Calculated properties

Q: What does M05-2X give for Rh at the Si position in ZrSiO$_4$ (space group #141) (12.5% Rh substitution)?
A: The theoretical largest energy gap near the Fermi level is 6.046 eV, the theoretical energy separation between the highest filled and lowest empty states is 6.046 eV, the total spin moment per cell is 1 Bohr magnetons and the maximum atom-resolved spin moment is 0.623 Bohr magnetons.
Experimentally, undoped ZrSiO4 (I41/amd) has a band gap of 7.1 eV (estimate from synchrotron-excited luminescence spectra).

Task: estimate the DFT-r2SCAN result for GaIrFe$_6$ (space group #166).
Answer: lattice parameter a 4.129 angstrom and c 20.34 angstrom

Task: estimate the DFT-r2SCAN result for the (110) surface of AgAu$_8$Pd$_2$ (space group #12) (film thickness 7.8 Å).
Answer: mean nearest-neighbor separation 2.787 angstrom, slab thickness d between the centres of the outermost atoms 7.155 angstrom and separation of the closest pair of atoms 2.759 angstrom

Task: estimate the DFT-r2SCAN result for the (100) surface of SnGeSi$_4$ (space group #119) (H-capped slab of thickness 6.0 Å).
Answer: ionisation energy 4.68 eV

Q: What does DFT-PBEsol give for Ni$_5$PdFe$_2$Mn$_2$ (space group #47) (remark: doubtful: the cell and its end members may not have kept one structure)?
A: The excess enthalpy over a mechanical mixture of Pmmm Fe$_4$PdNi$_5$ and Pmmm Mn$_4$PdNi$_5$ is 6.619 meV atom⁻¹.

Q: What does PBEsol+D3 give for MgSrSe$_2$ (space group #166)?
A: The E$_f$ is -1.78 eV per atom.

Task: estimate the DFT-PBEsol result for the (001) surface of Fe (space group #225) (film thickness 6.8 Å).
Answer: mean nearest-neighbor separation 2.422 angstrom, slab thickness d between the centres of the outermost atoms 5.781 angstrom and separation of the closest pair of atoms 2.422 angstrom

Task: estimate the DFT-r2SCAN result for Au$_3$Pt$_2$Y$_3$ (space group #157).
Answer: lattice parameter a 7.340 angstrom and c 3.656 angstrom

Task: estimate the DFT-r2SCAN result for the (010) surface of Ba3Ge4 (space group Immm) (7.5 Å film).
Answer: E$_{surf}$ 0.82 J m-2

Task: estimate the DFT-HSE06 result for NbVO5 (space group P21/m).
Answer: volume 13.1 Å³/atom

Task: estimate the HSE12s result for the (110) surface of Ga$_2$IrZr (space group #63) (film thickness 7.7 Å).
Answer: average DOS within approximately ±0.2 eV of the Fermi level 0.395 states/eV per atom

Q: What does GAM give for a (010) film of Au$_4$HfSc (~9 Å slab cut parallel to {100} of the tetragonal parent structure, with Ag occupying the outermost Au sites)?
A: The average DOS within approximately ±0.2 eV of the Fermi level is 0.547 states/eV per atom.

Task: estimate the DFT-PBEsol result for a neutral Mg monovacancy in ZnMg$_3$Ca$_2$ (space group #166) (24 atoms per supercell).
Answer: average DOS within approximately ±0.4 eV of the Fermi level 0.671 states/eV per atom

Task: estimate the DFT-HSE06 result for K3Cl2I (space group P-3m1).
Answer: conduction-band effective mass 0.41 m_0

Task: estimate the DFT-HSE06 result for the (001) surface of Ta$_3$Hf$_2$ (space group #12) (film thickness 5.8 Å) (remark: doubtful: it includes the strain energy of another functional's geometry).
Answer: E$_{surf}$ 2.38 J m-2

Q: What does DFT-r2SCAN give for the (010) surface of Ag$_4$Au$_3$ (space group #71) (film thickness 8.2 Å)?
A: The mean nearest-neighbor separation is 2.866 angstrom, the slab thickness d between the centres of the outermost atoms is 6.214 angstrom and the separation of the closest pair of atoms is 2.849 angstrom.

Task: estimate the DFT-r2SCAN result for the (101) surface of CuAu-type IrNb (film thickness 9.1 Å).
Answer: mean nearest-neighbor separation 2.696 angstrom

Task: estimate the vdW-DF3-opt2 result for the (001) surface of MgCo4Ge6 (space group I-42m) (12.9 Å film) (remark: doubtful: it includes the strain energy of another functional's geometry).
Answer: E$_{surf}$ 1.56 J m-2

Q: What does DFT-HSE06 give for neutral Si on the Ge site (site 2 of 2) in ZrGe$_2$Si$_3$N$_8$ (space group #9) (supercell size: 28 atoms, reference: pure elements)?
A: The formation energy is -2.57 eV.

Task: estimate the DFT-r2SCAN result for a neutral H interstitial in InBi$_3$Te$_6$ (space group #36) (supercell size: 40 atoms, reference: pure elements).
Answer: formation energy 0.43 eV

Task: estimate the DFT-HSE06 result for the (10$\bar{1}$1) surface of Ga$_3$Pt$_3$Mg (space group #148) (film thickness 11.0 Å).
Answer: work function 4.51 eV

Q: What does DFT (LDA) give for N at the Se position (next to 2 Ti and 1 Zr) in TiZrSe$_4$ (space group #10) (1-in-16 replacement)?
A: The average DOS within approximately ±0.4 eV of the Fermi level is 0.217 states/eV per atom.

Task: estimate the MS0 result for the (100) surface of GaCsBr$_4$ (space group #62) (film thickness 18.2 Å).
Answer: ionisation energy 6.73 eV

Task: estimate the DFT-r2SCAN result for F substituting for O (next to 3 Ga and 1 Ni) in NiGa2O4 (space group Imma) (1 in 16) (remark: not the ground state; doubtful: the moment doesn't fit the electron count, so bands are partly filled on this k-mesh).
Answer: total spin moment per cell 7.625 Bohr magnetons and maximum atom-resolved spin moment 1.647 Bohr magnetons